DFT results

Crystal & Symmetry & System & Functional & Remark & Result & experimental value \\
\hline
MnPt2 & Immm, orthorhombic & - & r2SCAN meta-GGA & not the ground state & volume 15.1 Å³/atom & - \\
BaZnTe2O7 & Ama2, orthorhombic & P = 2.5 GPa & HSE06 hybrid DFT & - & volume 13.9 Å³/atom & BaZnTe2O7 (Ama2) at ambient pressure: volume 14.12 Å³/atom (296 K, diffraction) \\
ScGaAl2N4 & Cm, monoclinic & - & DD-RSH-CAM & - & computed min. direct gap 4.995 eV & - \\
Hf2ZrGeO8 & I-42m, tetragonal & - & HSE06 hybrid DFT & - & computed band gap 6.04 eV & - \\
bcc vanadium & - & relaxed from bcc & HSE06 hybrid DFT & - & volume 13.0 Å³/atom & volume 13.85 Å³/atom (300 K, diffraction) \\
Al4NP2As & Pm, monoclinic & - & r2SCAN meta-GGA & - & volume 18.0 Å³/atom & - \\
MnFeAuC & P2/m & - & PBEsol+SOC & - & magnetization M 1.07 Bohr magnetons per atom & - \\
AgLuZn & P-62m, hexagonal & - & HISS & - & computed band gap 0.00 eV & - \\
ordered Ta0.5Nb0.5P & Pmm2, orthorhombic & +0.75% (010) biaxial strain & HSE06 hybrid DFT & - & computed band gap 0.00 eV & - \\
CoSnSi & P21/m, monoclinic & - & r2SCAN meta-GGA & - & EPC constant λ 0.399; 300 K electron mean free path 6.899 nm & - \\
Cs2SnBr4I2 & I4/mmm, tetragonal & - & DFT (PBEsol) & - & electron effective mass 0.28 m_e & - \\
Zr2CAs & R3m & on the lattice of Ti2CAs & r2SCAN meta-GGA & - & ab-plane electron-phonon resistivity at room temperature 30.30 μΩ-cm; phonon-limited resistivity along the c axis at room temperature 24.24 μΩ-cm; EPC constant λ 0.679; 300 K electron mean free path 3.877 nm & - \\
CdZnGe2Bi4 & I-4, tetragonal & -1.5% (001) biaxial strain & HSE06 hybrid DFT & - & computed band gap 0.00 eV & - \\
ordered Zn0.5Hg0.5Te & P3m1, trigonal & - & DFT (PBEsol) & - & volume 31.1 Å³/atom & - \\
LaCo2SiAs & I4mm, tetragonal & - & r²SCAN+SOC & - & computed band gap 0.00 eV & - \\
ScPdNi4 & F-43m, cubic & - & PET-OMat-S (machine-learned potential) & - & volume 12.9 Å³/atom & - \\
potassium lutetium sulfide & R-3m, rhombohedral & using the KInS2 cell parameters & SOGGA & - & frequency of the lowest Γ-point optical mode (negative values denote imaginary frequencies) 105.2 cm⁻¹ & - \\
PbAg2Se2 & I4/mmm, tetragonal & - & DFT-LDA & - & volume 21.4 Å³/atom & - \\
NaAg2InCl6 & R3 & -4.5% biaxial strain in the (0001) plane, other dimensions held & r2SCAN meta-GGA & - & average nearest-neighbor distance 2.528 Å; minimum first-shell distance around Cl 2.491 Å; longest Cl bond length in the first coordination shell 2.851 Å & - \\
InGaB2P4 & Amm2 & - & DFT (PBEsol) & - & bulk modulus K 107 GPa & - \\
ZnGeSe2 & P3m1, trigonal & - & DFT-LDA & - & volume 21.9 Å³/atom & - \\
Rh2Ga2Ge & P-3m1, trigonal & - & MACE-MPA-0 (machine-learned potential) & without LO-TO splitting & highest phonon wavenumber at q = 0 (without LO–TO splitting) 217 cm⁻¹ & - \\
TaFeIrAl & F-43m, cubic & - & mBEEF & - & density of states within about 0.2 eV of the Fermi energy 0.314 states/eV per atom; average Fermi velocity 3.883 10⁵ m/s; electron spin polarization in an energy window around EF 94.98 %; largest local spin magnetic moment μ_spin 1.291 Bohr magnetons & - \\
SrLiSF & P4/nmm & - & BEEF-vdW & without LO-TO splitting & highest phonon wavenumber at q = 0 (without LO–TO splitting) 465 cm⁻¹ & - \\
mercuric hexafluorosilicate & R-3, rhombohedral & - & SevenNet-0 (machine-learned potential) & - & volume 13.7 Å³/atom & - \\
Cu2CdSnTe3S & Cm, monoclinic & - & HSE06 hybrid DFT & - & computed band gap 0.70 eV & - \\
PdPt3Ag & C2/c, monoclinic & - & EAM (force field) & - & bulk modulus K 247 GPa & - \\
Pt4Ni & C2/m, monoclinic & - & DFT-LDA & - & magnetization M 0.22 Bohr magnetons per atom & - \\
ZrVLi & P4/nmm, tetragonal & P = 2.5 GPa & DFT (PBEsol) & - & volume 17.3 Å³/atom & - \\
IrPTe & Pca21, orthorhombic & - & r2SCAN meta-GGA & - & E_form -0.58 eV per atom & - \\
magnesium germanium nitride & R-3m, rhombohedral & +1.5% (10-10) biaxial strain & DFT (PBEsol) & - & strain energy Es 5.636 meV atom⁻¹; average of the two in-plane principal stresses (tension taken as positive) 6.266 GPa & - \\
NbV5Sn2 & P-4m2 & - & r2SCAN meta-GGA & - & E_form -0.10 eV per atom & - \\